Computed values

compound  symmetry  system  theory  compression modulus [GPa]  experimental value
C1 Si5  P3m1  -  PBE  98  -
WO2  P42/mnm  on the lattice of SnO2  PET-OMAD-S (machine-learned potential)  174  -
ordered AlSb<sub>0.25</sub>As<sub>0.75</sub>  Pmm2  -  PBE+D3(BJ)  67  -
ordered Cd<sub>0.25</sub>Hg<sub>0.25</sub>Zn<sub>0.5</sub>S  Cm  -  Stillinger-Weber (force field)  83  -
Ag2 S4 Sr1 Zr1  Cmm2  -  r²SCAN  57  -
Co3 Mg1 O4  Pm  -  SevenNet-l3i5 (machine-learned potential)  114  -
rock-salt germanium telluride  -  -  PBEsol  56  GeTe (R3m): bulk modulus 36.7 GPa (resonant ultrasound spectroscopy at room temperature)
Co3 Pd1 Si8  Pmmm  -  PET-OMat-S (machine-learned potential)  145  -
AuIn4  Ccce  -  MACE-MPA-0 (machine-learned potential)  42  -
Mg5S3Se2  R3m  -  PET-MAD-S 1.6 (machine-learned potential)  53  -
Ba2BiSbO6  P4/mmm  -  CHGNet 0.3.0 (machine-learned potential)  128  -
AuZnGa  F-43m  -  PBEsol  97  -
rutile TiO2  P42/mnm  on the lattice of MoO2  MACE-MPA-0 (machine-learned potential)  118  unstrained TiO2 (rutile, P42/mnm): bulk modulus 216 GPa (298 K)
Bi1 Na1 Te2  R-3m  -  SevenNet-0 (machine-learned potential)  27  -
fcc silver  -  -  r²SCAN  105  bulk modulus 100.7 GPa (fcc)
Co1 Si2 V1  Pmmm  -  r²SCAN  211  -
CdTe  Fm-3m  on the lattice of MnTe  MACE-MPA-0 (machine-learned potential)  106  unstrained CdTe (zincblende, F-43m): bulk modulus 42 GPa
TaV4CN4  P3m1  -  MACE-MPA-0 (machine-learned potential)  283  -
chalcopyrite magnesium silicon arsenide  I-42d  -  PBEsol  63  -
ordered Mg<sub>0.2</sub>Zn<sub>0.8</sub>S  R3m  -  SevenNet-l3i5 (machine-learned potential)  67  -
C2 Nb1 Si1  P6<sub>3</sub>mc  -  SevenNet-l3i5 (machine-learned potential)  179  -
fluorite-type CoSi2  Fm-3m  -  MACE-MPA-0 (machine-learned potential)  194  CoSi2 (Fm-3m): bulk modulus 158 GPa (298 K, 660 A film on Si(100), from fitted C11 and C12, Brillouin scattering)
La1 N1 Se2 Ti1  I2<sub>1</sub>2<sub>1</sub>2<sub>1</sub>  -  MACE-MPA-0 (machine-learned potential)  81  -
Al3 As1 Sb2  P3m1  -  PET-OMat-S (machine-learned potential)  53  -